Calculated properties

AlBNP in P-6m2 was studied in PBE+D3(BJ), where its shear modulus (Hill average) equals 51.01 GPa, its Young's modulus (Hill average) equals 128.1 GPa, its elastic constant C11 equals 440.6 GPa, its elastic constant C12 equals 161.0 GPa and its elastic constant C13 equals 5.23 GPa.

Mg4ZnCdO6 in Pm, No. 6 (under biaxial strain of -1% in the (001) plane) was studied in DFT-r2SCAN, where its longest distance from Mg to its first shell of neighbours equals 2.181 Å and its strain normal to the (001) plane equals 0.560 %.

NaLiAl2O4 in C2/m was studied in GW (G0W0@PBEsol), where its calculated smallest direct gap equals 8.422 eV.

Within DFT (LDA), rutile VO2 in P42/mnm, No. 136 (under biaxial strain of -1.2% in the (110) plane) is found to have a density of states within about 0.2 eV of the Fermi level of 0.544 states/eV per atom, a spin polarisation near the Fermi level of 62.77 % and a largest spin moment on one atom of 1.050 μB.

Within PET-MAD-S 1.6 (machine-learned potential), Nb5MoC3P3 in P3m1, No. 156 is found to have a formation energy of -0.62 eV per atom.

NiAs-type TiSb was studied in AM05, where its calculated band gap equals 0.00 eV.

Experiment gives PtTe2 (layered 1T, P-3m1) a band gap of 0.5 eV (monolayer, scanning tunneling spectroscopy). Within r²SCAN+rVV10, 1T-PtTe2 (under biaxial strain of -2% in the (10-10) plane) is found to have a calculated band gap of 0.00 eV.

Within PET-OMAD-S (machine-learned potential), CdZn2O3 in Imm2, No. 44 (under biaxial strain of +1.5% in the (100) plane) is found to have an energy relative to the unstrained cell of 3.449 meV/atom and a mean in-plane stress, positive in tension of 2.807 GPa.

Co2NiSi6 in P-3m1, No. 164 was studied in optB88-vdW, where its volume equals 13.0 Å³ per atom.

2H-AlN was studied in PET-OMat-S (machine-learned potential), where its lowest optical phonon at the zone centre (negative if imaginary) equals 232.7 cm⁻¹.

K2Ni2Ta4O13 in C2/m, No. 12 was studied in PBE+U, where its volume equals 14.1 Å³ per atom.

FePd2Pt in Pmmm, No. 47 was studied in PET-OMat-S (machine-learned potential), where its volume equals 14.2 Å³ per atom.